compound; space group; case; theory; remark; result; observed
AuCu3-type YIn3; Pm-3m; -; DFT (LDA); -; "longitudinal speed of sound in a polycrystal 3.797 km/s; transverse speed of sound in a polycrystal 2.046 km/s; elastic Debye temperature 238.9 K"; -
Zr3Al3C5; P6_3/mmc, hexagonal; -1% uniaxial strain parallel to [1-100]; DFT-PBE; -; "density of states within about 0.4 eV of the Fermi level 0.094 states/eV per atom; energy relative to the unstrained cell 1.462 meV/atom; uniaxial stress, positive in tension -3.733 GPa"; -
K5AuO2I2; Pbam; at 4 GPa; DFT-PBEsol; -; electron effective mass 0.63 electron masses; -
InGa3P4; Cm; +1.2% biaxial strain in the (100) plane; DFT-PBE; doubtful: the cell isn't fully relaxed; electron effective mass 0.07 electron masses; -
S; P3_221, trigonal; -; PBE+D3(BJ); -; "lattice constant a 4.270 Å; lattice constant c 4.433 Å; density 2.282 g/cm³; mean distance to the nearest neighbour 2.088 Å; shortest distance from S to another atom 2.088 Å"; S (S8 molecular solid, Fddd): density 2.07 g/cm³ (298 K)
SbScSe2Te; R3m, rhombohedral; -; optB88-vdW; -; computed band gap 0.68 eV; -
TiMoAl4; Amm2; -1% biaxial strain in the (010) plane; EAM (force field); doubtful: it relaxed to a cell whose proportions differ from the given one's by over 8%; "energy relative to the unstrained cell 0.588 meV/atom; mean in-plane stress, positive in tension -0.556 GPa"; -
PdNi; R-3m, rhombohedral; -1.5% uniaxial strain parallel to [11-20]; WC; -; "density of states within about 0.2 eV of the Fermi level 1.673 states/eV per atom; mean Fermi velocity 2.764 10⁵ m/s; spin polarisation near the Fermi level -79.05 %; largest spin moment on one atom 0.809 μB"; -
Li2CO3; C2/m; -; DFT-PBEsol; -; volume 8.9 Å³ per atom; Li2CO3 (C2/c): volume 9.74 Å³/atom (diffraction)
ZnSiN2; P3m1, trigonal; -; DFT-PBEsol; -; "elastic constant C13 93.10 GPa; elastic constant C33 402.1 GPa; elastic constant C44 73.48 GPa; Poisson's ratio (Hill average) 0.282; longitudinal speed of sound in a polycrystal 8.036 km/s; transverse speed of sound in a polycrystal 4.426 km/s"; -
BaAl2SnO6; R3, rhombohedral; -; DFT-PBEsol; doubtful: it includes the strain energy of another functional's geometry; formation energy -2.53 eV per atom; -
rutile SnO2; P4_2/mnm, tetragonal; +1.5% uniaxial strain parallel to [001]; DFT-PBEsol; without LO-TO splitting; highest zone-center phonon 730 cm⁻¹; unstrained SnO2 (rutile, P42/mnm): highest zone-centre phonon 779.5 cm⁻¹ (powder, 80 K, Raman spectroscopy)
ZnSnN2; P-6m2; -; DFT-r2SCAN; -; density of states within about 0.2 eV of the Fermi level 0.238 states/eV per atom; -
LuNbO4; P21; -; DFT-PBE; doubtful; hole mass (harmonic mean over directions) 2.048 m_e; -
Hf3Co3Ge2Si; P-6, hexagonal; -; RPBE; -; magnetic moment 0.15 μB per atom; -
Gd2Zn6Si3; P-62m; -; PBE+U; -; largest spin moment on one atom 6.930 μB; -
TiHfGe2; Cmmm, orthorhombic; under an applied pressure of 5 GPa; DFT (LDA); -; computed band gap 0.00 eV; -
YGaAlN3; P3m1, trigonal; -; DFT-PBE; -; electron effective mass 0.39 electron masses; -
TaBaSe2; P-6m2, hexagonal; -; DFT-r2SCAN; -; volume 27.1 Å³ per atom; -
H2ZrTeO6; R-3; -; GW (G0W0 from PBE); -; computed band gap 4.56 eV; -
zincblende GaN; -; under an applied pressure of 4.5 GPa; DFT-PBE; -; "lattice constant a 4.512 Å; density 6.056 g/cm³; mean distance to the nearest neighbour 1.954 Å; shortest distance from Ga to its first shell of neighbours 1.954 Å; longest distance from Ga to its first shell of neighbours 1.954 Å; change in volume -2.464 %"; "GaN (cubic, F-43m) at ambient pressure: a = 4.51 Å; GaN (zincblende, F-43m) at ambient pressure: density 6.095 g/cm³"
h-BN; P6_3/mmc, hexagonal; +0.75% uniaxial strain parallel to [1-100]; rVV10; -; computed band gap 3.52 eV; unstrained BN (hexagonal, P63/mmc): band gap 6.4 eV (approximate)
Ga3AlP3As; Cm, monoclinic; +1% equibiaxial strain in (001); GFN1-xTB (tight binding); -; "energy relative to the unstrained cell 1.595 meV/atom; mean in-plane stress, positive in tension 1.139 GPa"; -
Ni3TeO6; R3, rhombohedral; -; MACE-MPA-0 (machine-learned potential); -; volume 10.7 Å³ per atom; volume 10.34 Å³/atom (diffraction)
BaSrZr2O6; Imm2, orthorhombic; +2.4% [001] uniaxial strain, lateral dimensions fixed; SevenNet-l3i5 (machine-learned potential); -; "energy relative to the unstrained cell 7.068 meV/atom; uniaxial stress, positive in tension 6.211 GPa"; -
CuNiSn2; P-3m1, trigonal; -; vdW-DF; -; volume 19.7 Å³ per atom; -
Hf2GeSiO8; P3m1, trigonal; -; PBE0@PBE; -; computed band gap 6.31 eV; -
LiMg2Ag; Fm-3m; -; DFT-PBE; -; "elastic constant C44 42.52 GPa; Poisson's ratio (Hill average) 0.262; longitudinal speed of sound in a polycrystal 4.694 km/s; transverse speed of sound in a polycrystal 2.665 km/s; elastic Debye temperature 332.8 K"; -
CdHgSe2; P3m1, trigonal; -; DFT-PBEsol; doubtful; "shear modulus (Hill average) 13.53 GPa; Young's modulus (Hill average) 37.35 GPa; elastic constant C11 70.87 GPa; elastic constant C12 46.70 GPa; elastic constant C13 37.37 GPa; elastic constant C33 81.98 GPa"; -
In; I4/mmm; -; DFT-PBE; -; elastic constant C44 9.47 GPa; C44 6.6 GPa (tetragonal)
NaLiNb2O6; R3; -; PBEsol0; -; computed band gap 5.27 eV; -
In4AlAs2Sb3; R3m, rhombohedral; -; HSE06+D3(BJ); -; computed band gap 0.00 eV; -